MACE-MPA-0 (machine-learned potential) gives Sc3AlN4 (No. 47) (remark: without LO-TO splitting) a maximum zone-center phonon frequency (no LO-TO splitting) of 649 cm-1.

PBE+D3(BJ) predicts that In6TeSSe4 (Cm) (-3.6% biaxial strain in the (001) plane, other dimensions held) has an average nearest-neighbor distance of 2.649 Å, a d_min(S–first shell) of 2.559 Å and a longest S–X distance (X = first-shell neighbor) of 2.578 Å.

MACE-MPA-0 (machine-learned potential) gives MgHg4S5 (I-4m2) a compression modulus of 49 GPa.

As measured, ScSb (Fm-3m) has a bulk modulus of 58 GPa (powder, synchrotron X-ray diffraction under pressure). GGA-PBE predicts that rock-salt ScSb (Fm-3m) has a compression modulus of 67 GPa.

GGA-PBE predicts that YSc2N3 (No. 63) (-0.75% uniaxial strain along [010]) has a unit-cell parameter a of 11.55 Å, a cell parameter along the b axis of 6.547 Å, a c lattice constant of 4.681 Å, a density of 4.144 g cm⁻³, an average nearest-neighbor distance of 2.161 Å and a d_min(N–first shell) of 2.119 Å.

GGA-PBEsol predicts that Ga3AlP4 (No. 156) (-1% uniaxial strain along [0001]) has an average volume per atom of 20 A^3/atom.

PBE+D3 predicts that In2AlP2As (No. 156) has a compression modulus of 64 GPa.

Experimentally, SrO (Fm-3m) has a smallest direct gap of 5.79 eV (at X, at an unstated temperature, by optical measurements, on a single crystal). GW (G₀W₀@LDA) gives rock salt strontium oxide (No. 225) (at 5 GPa) a calculated minimum direct band gap of 5.440 eV.

PET-OMat-S (machine-learned potential) gives PtNiGe2 (P21/m) (+0.5% biaxial strain in the (001) plane) an average volume per atom of 15 A^3/atom.

vdW-DF-C09 predicts that TaNb2VO10 (No. 6) has an average volume per atom of 13 A^3/atom.

MACE-MPA-0 (machine-learned potential) predicts that In2AlNAs2 (No. 156) has a formation energy per atom of -0.1 eV/atom.

GGA-PBEsol gives MnFePt6 (No. 123) a magnetization M of 1.1 μ_B/atom.